Computed values

When orthorhombic BeS3Zn2 in Imm2 (under 9 GPa) is calculated with DFT-LDA, the volume is 15.5 Å³/atom.
When In4P3Sb in Pmm2 is calculated with PET-MAD-S 1.6 (machine-learned potential), the volume is 27.8 Å³/atom.
When trigonal Hf3PtS3Se5 in P3m1 (+2% equibiaxial strain in (0001)) is calculated with rVV10, the volume is 24.3 Å³/atom.
We ran rVV10 on CrO2 in R3m and found that its volume is 9.8 Å³/atom. As measured, CrO2 (P42/mnm) has a volume of 9.50 Å³/atom (diffraction).
We ran r2SCAN meta-GGA on tetragonal HfNTa2 in P4/nmm and found that its volume is 15.1 Å³/atom.
When Sc3Tl2InSe6 in C2/m is calculated with r2SCAN meta-GGA, the volume is 26.0 Å³/atom.
We ran PET-OMat-S (machine-learned potential) on hexagonal MgNi2Zn3 in P6/mmm and found that its volume is 14.7 Å³/atom.
We ran r2SCAN meta-GGA on monoclinic calcium peroxide in C2/c and found that its volume is 12.3 Å³/atom.
When cubic Li4PdY in F-43m is calculated with r2SCAN+SOC, the volume is 17.4 Å³/atom.
We ran DFT (PBEsol) on pyrite-type SiP2 in Pa-3 and found that its volume is 15.4 Å³/atom. As measured, SiP2 (Pa-3) has a volume of 15.36 Å³/atom (diffraction).
When AuGeAs2 in C2/m (at 20 GPa) is calculated with PET-OMAD-S (machine-learned potential) (remark: doubtful: it relaxed to a cell whose proportions differ from the given one's by over 8%), the volume is 16.3 Å³/atom.
When cubic AlFeNiTi in F-43m (+1.5% equibiaxial strain in (001)) is calculated with DFT (PBEsol), the volume is 12.2 Å³/atom.
When trigonal mercuric oxide in P3_221 is calculated with PET-MAD-S 1.6+D3(BJ) (machine-learned potential), the volume is 16.1 Å³/atom. Measurements on HgO (Imm2) find a volume of 16.13 Å³/atom (diffraction).
We ran r2SCAN+D3(BJ) on tetragonal SnV2 in I4/mmm and found that its volume is 15.4 Å³/atom.
When RbMgH2F in P4/mmm is calculated with r2SCAN+D4+SOC, the volume is 13.5 Å³/atom.
When orthorhombic Au3Ba2Ga in Pmm2 is calculated with HSE06 hybrid DFT, the volume is 28.6 Å³/atom.
When delafossite copper gallium oxide in R-3m (under 10 GPa) is calculated with r2SCAN+D3(BJ)-ATM, the volume is 10.3 Å³/atom. When CuGaO2 (R-3m) at ambient pressure is measured, the volume is 11.32 Å³/atom (diffraction).
We ran DFT-LDA on calcite (calcium carbonate) (under 7.5 GPa) and found that its volume is 10.8 Å³/atom. In experiments on CaCO3 (R-3c) at ambient pressure, the volume is 12.24 Å³/atom (diffraction).
We ran rVV10 on CClN in Pmmn (at 3 GPa) and found that its volume is 16.2 Å³/atom. In experiments on CClN (Pmmn) at ambient pressure, the volume is 21.63 Å³/atom (diffraction).
We ran DFT (PBEsol) on BeMn3Te4 in P3m1 (remark: not the ground state) and found that its volume is 28.1 Å³/atom.
We ran HSE12s on monoclinic Ca2CoLa4Ni3 in Cm (-1% equibiaxial strain in (001)) and found that its volume is 26.6 Å³/atom.
When tetragonal InPd2Sn in P4/mmm is calculated with N12, the volume is 17.8 Å³/atom.
We ran PET-OMAD-S (machine-learned potential) on sodalite-type zinc oxide and found that its volume is 14.5 Å³/atom. Measurements on ZnO (P63mc) find a volume of 11.90 Å³/atom (293 K, diffraction).
When monoclinic Ge2Si2TiV in C2 is calculated with HSE06 hybrid DFT, the volume is 14.0 Å³/atom.
We ran r2SCAN+rVV10+SOC on rhombohedral As7BGa5In in R3m and found that its volume is 22.0 Å³/atom.
When TlPbGaH6 in P3m1 is calculated with r2SCAN meta-GGA, the volume is 14.0 Å³/atom.
We ran DFT (PBEsol) on cubic europium polonide in Fm-3m and found that its volume is 35.4 Å³/atom. Measurements on EuPo (Fm-3m) find a volume of 37.93 Å³/atom (diffraction).
We ran r2SCAN meta-GGA on InGaN2 in R3m (at 8 GPa) and found that its volume is 12.9 Å³/atom.
When cubic Al3Mn5 in Im-3m is calculated with r2SCAN+rVV10, the volume is 13.9 Å³/atom.
When trigonal Pt3Se5Te in P3m1 is calculated with BEEF-vdW, the volume is 23.6 Å³/atom.
We ran MEAM (force field) on PdAl in P213 (-1% biaxial strain in the (001) plane) and found that its volume is 13.4 Å³/atom.
We ran HISS+SOC on Cd3SSeTe in Cm and found that its volume is 29.2 Å³/atom.